gamma-FeNaO₂
functional: DFT-r2SCAN
magnetic moment: 0.00 μB/atom
experiment: FeNaO2 (R-3m): saturation moment per atom 1.25 μB (in a saturating field, pulsed-field magnetization to 25 T)

Y6Fe14Co8Al (Fm-3m)
functional: DFT-r2SCAN
magnetic moment: 1.57 μB/atom